hybrid DFT (HSE06) predicts that LiInGeF6 [P312, trigonal] has a calculated energy band gap of 4.92 eV.
HISS predicts that Fe6Al3VSi2 [Cmmm, orthorhombic] (uniaxially strained by -0.8% along [001]) has a DOS near EF (about ±0.4 eV) of 0.266 states/eV per atom, a strain energy per atom of 0.900 meV atom⁻¹ and an applied uniaxial stress (σ > 0 for tension) of -3.495 GPa.
DFT (LDA) predicts that Pt2Te2SeS [Pm, monoclinic] (remark: doubtful: it relaxed to a cell whose proportions differ from the given one's by over 8%) has a calculated energy band gap of 0.00 eV.
r2SCAN+SOC predicts that In3AlSb3As [Pmm2, orthorhombic] has a formation energy of -0.28 eV per atom.
DFT (PBEsol) gives Y3HfO [Pm-3m, cubic] (remark: without LO-TO splitting) a highest-frequency Γ mode without LO–TO splitting of 339 cm⁻¹.
GW (G0W0 from PBE) gives KLiSe [P4/nmm] a calculated energy band gap of 4.26 eV.
DFT (PBEsol) gives Sr3AsClBr2 [P4/mmm, tetragonal] a C13 of 8.43 GPa, a C33 of 80.07 GPa, a C44 of 13.70 GPa, an isotropic Poisson ratio (VRH) of 0.241, an aggregate compressional wave velocity VP of 3.984 km/s and a transverse wave speed cT in a polycrystalline solid of 2.327 km/s.
hybrid DFT (HSE06) predicts that chalcopyrite AgAlS2 ((001)-plane biaxial strain: +2.4%, cell clamped out of plane) has a calculated lowest direct bandgap of 3.059 eV, a strain energy per atom of 10.38 meV atom⁻¹ and an average in-plane stress (σxx + σyy)/2 (tensile > 0) of 3.116 GPa. Measurements on unstrained AgAlS2 (I-42d) find a band gap of 3.13 eV (single crystal, room-temperature gap).
vdW-DF2 gives CdSc2SeTe3 [P1, triclinic] a formation energy of -0.98 eV per atom.
DFT (r2SCAN) predicts that VTaP2 [Pmc2_1, orthorhombic] has a DOS near EF (about ±0.2 eV) of 0.447 states/eV per atom.
OFR2 predicts that TiNb2WP4 [Pmm2, orthorhombic] has a calculated energy band gap of 0.00 eV.
HSEsol gives HfTi4S3Se7 [P3m1] (on the lattice of HfSn4S3Se7) a calculated lowest direct bandgap of 0.741 eV.